DFT results

Calculations on MgCdZn<sub>2</sub>O<sub>4</sub> (magnesium cadmium zinc oxide) (Pm, No. 6) with PBEsol yield a cell parameter a of 5.349 Å, a b of 3.316 Å, a lattice parameter c of 5.805 Å, a density of 5.345 g/cm3, an average distance from each atom to its closest neighbor of 1.994 Å and an angle between the a and c axes of the conventional cell of 90.25 °.

With r²SCAN, we obtain for TiWO<sub>5</sub> (titanium tungsten oxide) (I4mm, No. 107) (under 8 GPa) a cell parameter a of 5.116 Å, a lattice parameter c of 8.800 Å, a density of 4.495 g/cm3, an average distance from each atom to its closest neighbor of 1.823 Å, a smallest first-neighbour distance of titanium of 1.820 Å and a d<sub>max</sub> from Ti to its first coordination shell of 1.860 Å.

With PBEsol, we obtain for orthorhombic La-123 a cell parameter a of 3.857 Å, a b of 3.907 Å, a lattice parameter c of 11.63 Å, a density of 6.787 g/cm3, an average distance from each atom to its closest neighbor of 2.095 Å and a smallest first-neighbour distance of oxygen of 1.852 Å. Experiment gives Ba2LaCu3O7 (Pmmm) a = 3.923, c = 11.782 Å (La-123 structure, X-ray diffraction, on the paper's own axes).

With PBE+D3(BJ), we obtain for ReMoS<sub>2</sub>Te<sub>2</sub> (P3m1, No. 156) (biaxial ε<sub>∥</sub> = -3%, (0001) plane) a cell parameter a of 3.185 Å, a lattice parameter c of 13.13 Å, a density of 8.654 g/cm3, an average distance from each atom to its closest neighbor of 2.496 Å, a smallest first-neighbour distance of sulfur of 2.352 Å and a d<sub>max</sub> from S to its first coordination shell of 2.386 Å.

With r²SCAN+rVV10, we obtain for silicon carbide (P-6m2, No. 187) a cell parameter a of 3.079 Å, a lattice parameter c of 6.828 Å, a density of 2.376 g/cm3, an average distance from each atom to its closest neighbor of 1.778 Å, a smallest first-neighbour distance of carbon of 1.778 Å and a d<sub>max</sub> from C to its first coordination shell of 1.778 Å. When SiC (hexagonal, P63mc) is measured, the density is 3.21 g/cm³ (293 K).

With PBEsol, we obtain for W3Ge2Si4 (Fmm2) (-1.2% uniaxial strain along [010]) a cell parameter a of 4.589 Å, a b of 13.59 Å, a lattice parameter c of 7.966 Å, a density of 10.82 g/cm3, an average distance from each atom to its closest neighbor of 2.597 Å and a smallest first-neighbour distance of tungsten of 2.573 Å.

With LDA, we obtain for SrTaNb<sub>2</sub>O<sub>6</sub> (strontium tantalum niobium oxide) (Amm2, No. 38) a cell parameter a of 2.896 Å, a b of 11.64 Å, a lattice parameter c of 7.294 Å, a density of 7.435 g/cm3 and an average distance from each atom to its closest neighbor of 2.029 Å.

Calculations on Ga<sub>2</sub>PAs (Cm, No. 8) (biaxial ε<sub>∥</sub> = +1.2%, (010) plane) with PBEsol yield a cell parameter a of 13.34 Å, a b of 3.892 Å, a lattice parameter c of 11.26 Å, a density of 4.642 g/cm3, an average distance from each atom to its closest neighbor of 2.375 Å and a smallest first-neighbour distance of phosphorus of 2.350 Å.

With PBEsol, we obtain for TiSiO4 (C2) (-1% biaxial strain in the (001) plane) a cell parameter a of 5.537 Å, a b of 9.589 Å, a lattice parameter c of 9.069 Å, a density of 1.931 g/cm3, an average distance from each atom to its closest neighbor of 1.664 Å and a smallest first-neighbour distance of oxygen of 1.613 Å.

With LDA, we obtain for Bi2SbTe3 (P-3m1) a cell parameter a of 4.716 Å, a lattice parameter c of 9.575 Å, a density of 8.305 g/cm3 and an average distance from each atom to its closest neighbor of 3.147 Å.

With r²SCAN, we obtain for VNb<sub>3</sub>CN<sub>3</sub> (Pmm2, No. 25) a cell parameter a of 3.082 Å, a b of 4.363 Å, a lattice parameter c of 6.201 Å, a density of 7.642 g/cm3 and an average distance from each atom to its closest neighbor of 2.129 Å.

With PBE, we obtain for intermetallic AgAu<sub>2</sub> (Cmcm, No. 63) a cell parameter a of 4.173 Å, a b of 12.37 Å, a lattice parameter c of 4.158 Å, a density of 15.54 g/cm3, an average distance from each atom to its closest neighbor of 2.923 Å and a smallest first-neighbour distance of silver of 2.927 Å.

With PBEsol, we obtain for chalcopyrite zinc tin phosphide (I-42d, No. 122) (uniaxial strain ∥ [001]: -3%) a cell parameter a of 5.682 Å, a lattice parameter c of 10.94 Å, a density of 4.625 g/cm3, an average distance from each atom to its closest neighbor of 2.394 Å, a smallest first-neighbour distance of tin of 2.510 Å and a d<sub>max</sub> from Sn to its first coordination shell of 2.510 Å. As measured, unstrained ZnSnP2 (I-42d) has a = 5.65, c = 11.3 Å. As measured, unstrained ZnSnP2 (chalcopyrite, I-42d) has a density of 4.52 g/cm³ (298 K, X-ray).

Calculations on Mn<sub>4</sub>Au<sub>3</sub>AgO<sub>12</sub> (manganese gold silver oxide) (Im-3, No. 204) with PBE+U yield a cell parameter a of 7.645 Å.

With PBE, we obtain for HgSiN<sub>2</sub> (P3m1, No. 156) (under 10 GPa) a cell parameter a of 3.055 Å, a lattice parameter c of 5.885 Å, a density of 8.962 g/cm3, an average distance from each atom to its closest neighbor of 1.836 Å, a smallest first-neighbour distance of nitrogen of 1.622 Å and a d<sub>max</sub> from N to its first coordination shell of 1.878 Å.

With PBEsol, we obtain for HfNbTi2O8 (Cmmm) a cell parameter a of 6.635 Å, a b of 6.669 Å, a lattice parameter c of 6.108 Å, a density of 6.084 g/cm3 and an average distance from each atom to its closest neighbor of 1.991 Å.